{"formula": "MnCoPtNi", "sg": "Pmmm", "xc": "GGA-PBE", "lattice parameter a [Å]": 3.687, "b lattice parameter [Å]": 3.697, "unit cell dimension c [Å]": 3.720, "theoretical density [g cm⁻³]": 12.04, "average nearest-neighbor distance [Å]": 2.611}
{"formula": "Sn4SiGe5", "sg": "Imm2", "case": "-1.5% [010] uniaxial strain", "xc": "GFN1-xTB (tight binding)", "volume [Å³ per atom]": 27}
{"formula": "SnGe4SeTe4", "sg": "Cm", "xc": "GGA-PBEsol", "volume [Å³ per atom]": 26}
{"formula": "Ti4S7Se", "sg": "R3m", "xc": "RPBE", "remark": "doubtful: it includes the strain energy of another functional's geometry", "E_form [eV atom⁻¹]": -1.1}
{"formula": "Sr2PtO2S2", "sg": "Imm2", "case": "-1% [001] uniaxial strain", "xc": "GGA-PBE", "remark": "doubtful", "near-Fermi-level density of states (DOS, window half-width ≈ 0.2 eV) [states/eV per atom]": 0.144}
{"formula": "CdZnF4", "sg": "Cmmm", "case": "under an applied pressure of 9 GPa", "xc": "HSE06@PBE", "calculated direct band gap [eV]": 5.377}
{"formula": "KSrVO4", "sg": "Pnma", "case": "biaxially strained by +1.5% in the (100) plane", "xc": "GGA-PBE", "distance from strontium to the furthest atom in its first coordination sphere [Å]": 2.742, "strain perpendicular to the (100) plane [%]": -0.762}
{"formula": "Mo2SSe3", "case": "freestanding sheet, +3.2% uniaxial strain along the shortest lattice vector, other dimensions fixed", "xc": "r²SCAN", "remark": "doubtful", "EA [eV]": 4.0}
{"formula": "LiGaS2", "sg": "Pca21", "xc": "GGA-PBEsol", "volume [Å³ per atom]": 20, "experimental value": "LiGaS2 (Pna21): volume 19.90 Å³/atom (diffraction)"}
{"formula": "ZnGeN2", "sg": "R3m", "case": "under an applied pressure of 10 GPa", "xc": "GGA-PBEsol", "volume [Å³ per atom]": 11, "experimental value": "ZnGeN2 (Pna21) at ambient pressure: volume 11.40 Å³/atom (diffraction)"}
{"formula": "Ta4Nb4As3P5", "sg": "Pm", "case": "+0.8% uniaxial strain along [100]", "xc": "WC", "near-Fermi-level density of states (DOS, window half-width ≈ 0.4 eV) [states/eV per atom]": 0.240}
{"formula": "KBi4O6I", "sg": "P6/mmm", "xc": "MACE-MPA-0 (machine-learned potential)", "E_form [eV atom⁻¹]": -1.3}
{"formula": "GaSc3AlN5", "sg": "Cm", "xc": "r²SCAN", "reciprocal of the direction-averaged inverse hole effective mass [m0]": 0.482}
{"formula": "KBiHf2O6", "sg": "Amm2", "xc": "MS2", "calculated E_gap [eV]": 3.6}
{"formula": "In6Se7", "sg": "P2_1/m", "case": "-1% [100] uniaxial strain", "xc": "SevenNet-0 (machine-learned potential)", "volume [Å³ per atom]": 27, "experimental value": "unstrained In6Se7 (P21): volume 25.55 Å³/atom (diffraction)"}
{"formula": "AgCrZrSe4", "sg": "P2/m", "xc": "HSEsol", "magnetic moment [μB per atom]": 0.4}